Calculated properties

| Compound | Space group | System | Theory | Remark | Result | measured |
|---|---|---|---|---|---|---|
| ordered Sn0.2Si0.8 | I4_1/amd, tetragonal | - | r2SCAN | - | bulk modulus 82 GPa | - |
| ZrPt5Ag2 | I4/mmm | - | PBEsol | - | reflectance at 589 nm 58.14 %; refractive index at 589 nm 3.837; extinction coefficient at 589 nm 3.643; refractive index at 193 nm 1.423; extinction coefficient at 193 nm 1.867 | - |
| AsB8N2P3Sb2 | C2, monoclinic | - | LMBJ | - | computed smallest direct gap 1.819 eV | - |
| nickel platinum telluride (NiPt3Te4) | Fmmm, orthorhombic | - | r2SCAN | - | density 9.303 g/cm³; mean distance to the nearest neighbour 2.544 Å; lattice constant a 7.755 Å; lattice constant b 7.909 Å; lattice constant c 13.44 Å; mean distance from the Te site to its 4 nearest neighbours 2.580 Å | - |
| Al3BNP3 | Cm, monoclinic | (010) biaxial strain, ε∥ = +2%, ε⊥ = 0 | PBEsol | - | energy relative to the unstrained cell 9.874 meV/atom; mean in-plane stress, positive in tension 5.029 GPa | - |
| PuH3 (plutonium trihydride) | P6_3/mmc, hexagonal | - | PBEsol | - | formation energy -0.47 eV/atom | PuH3 (phase not stated): formation enthalpy = -33 kcal/mol (298 K) |
| PtAl4Si | P4/mmm | - | r2SCAN | - | computed band gap 0.00 eV | - |
| Ta-Cu compound TaCu | R-3m, rhombohedral | - | ADP (force field) | doubtful: it relaxed to a cell whose proportions differ from the given one's by over 8% | elastic Debye temperature 291.5 K | - |
| TiMo2TaSi4 | Pmm2 | +2.4% biaxial strain in the (100) plane | sX-LDA | - | computed band gap 0.00 eV | - |
| CuFPbSe | P4/nmm, tetragonal | - | PBEsol | - | hole mass (harmonic mean over directions) 0.850 m_e; shear modulus (Hill average) 21.80 GPa; Young's modulus (Hill average) 59.56 GPa; elastic constant C11 121.1 GPa; elastic constant C12 53.23 GPa | - |
| sodium titanium chloride (NaTi2Cl6) | P-31m, trigonal | - | TASK | - | computed band gap 0.00 eV | - |
| CdGa2S2Se2 | P1, triclinic | lattice fixed to that of MnGa2S2Se2 | r2SCAN | - | elastic Debye temperature 255.7 K | - |
| ordered Hg0.4Zn0.6Te | I-4m2, tetragonal | -3% biaxial strain parallel to (001) | Stillinger-Weber (force field) | - | energy relative to the unstrained cell 10.30 meV/atom; mean in-plane stress, positive in tension -1.725 GPa | - |
| Nb-Au-Co compound NbAu2Co | P4/mmm, tetragonal | lattice fixed to that of NbIr2Co | PET-OMat-S (machine-learned potential) | - | shear modulus (Hill average) 49.13 GPa; Young's modulus (Hill average) 140.1 GPa; elastic constant C11 362.7 GPa; elastic constant C12 266.9 GPa; elastic constant C13 308.6 GPa; elastic constant C33 357.9 GPa | - |
| Co2Ge3La2PbSi2 | Iba2, orthorhombic | - | MACE-MPA-0 (machine-learned potential) | - | transverse speed of sound in a polycrystal 2.362 km/s; elastic Debye temperature 291.6 K | - |
| Cu-Pt-Ni-Al compound Cu2PtNiAl4 | Imma, orthorhombic | - | r2SCAN | - | density 7.791 g/cm³; mean distance to the nearest neighbour 2.523 Å; lattice constant a 5.995 Å; lattice constant b 8.331 Å; lattice constant c 8.344 Å | - |
| SrZrN2 | I-42d | at 6 GPa | DD-r2SCANH | - | computed smallest direct gap 4.107 eV | - |
| Ti3Al | P63/mmc | +1.2% biaxial strain in the (10-10) plane | r2SCAN | - | volume 16.8 Å³/atom | unstrained Ti3Al (P63/mmc): volume = 16.72 Å³/atom (300 K, diffraction) |
| Ru-Co-Cu compound RuCo5Cu2 | Immm, orthorhombic | - | r2SCAN | - | volume 11.6 Å³/atom | - |
| V6RhPd | Pm-3 | - | PBEsol | - | bulk modulus 226 GPa | - |
| ordered Ta0.5Nb0.5Zn2Tl | P4/mmm, tetragonal | -1% biaxial strain parallel to (110) | WC | - | density of states within about 0.4 eV of the Fermi level 0.314 states/eV per atom | - |
| yttrium hafnium nitride (Y5HfN6) | C2/m, monoclinic | - | HSE12s | - | density of states within about 0.4 eV of the Fermi level 0.110 states/eV per atom | - |
| barium indium tin oxide (BaIn2SnO6) | R-3, rhombohedral | lattice fixed to that of SrIn2SnO6 | r2SCAN | - | bulk modulus 128 GPa | - |
| ordered Hg0.4Zn0.6S0.4Te0.6 | R3m, rhombohedral | +3% strain along the [1-100] axis, no transverse cell relaxation | Stillinger-Weber (force field) | - | energy relative to the unstrained cell 6.738 meV/atom; uniaxial stress, positive in tension 2.582 GPa | - |
| NaLiLuSbS4 | P2/m | - | HSE06 | - | formation energy -1.32 eV/atom | - |
| ordered GaP0.5Sb0.5 | P3m1, trigonal | 25% unlike-species pairs, P3m1 ordering | HISS+SOC | - | computed band gap 0.00 eV | - |
| Ni-Pt compound NiPt | P2/m, monoclinic | under uniaxial strain of +3% in the [001] direction | PBEsol | - | computed band gap 0.00 eV | unstrained Pt0.5Ni0.5 (alloy, disordered fcc, Fm-3m): band gap = 0 eV (a metal, no gap) |
| L12 Pt3Sn | Pm-3m, cubic | under uniaxial strain of -1% in the [111] direction | r2SCAN | - | lattice constant a 4.022 Å; density 17.97 g/cm³; mean distance to the nearest neighbour 2.831 Å; shortest distance from Pt to its first shell of neighbours 2.831 Å; longest distance from Pt to its first shell of neighbours 2.857 Å; mean transverse strain 0.364 % | unstrained Pt3Sn (L1_2, Pm-3m): a = 4 Å |
| Al (aluminum) | Pm-3n, cubic | - | OFR2 | - | computed band gap 0.00 eV | Al (Fm-3m): band gap = 0 eV (a metal, no gap) |
| lead zirconium tin oxide (Pb2ZrSnO6) | Pm, monoclinic | -0.75% biaxial strain parallel to (001) | SevenNet-l3i5 (machine-learned potential) | - | energy relative to the unstrained cell 1.029 meV/atom; mean in-plane stress, positive in tension -1.463 GPa | - |
| La-Sn compound LaSn | Pm-3m, cubic | - | PBEsol | - | volume 29.7 Å³/atom | - |
| ordered Hf0.5Zr0.25Ti0.25Si | Pm, monoclinic | under uniaxial strain of -3% in the [100] direction | PBEsol | - | computed band gap 0.00 eV | - |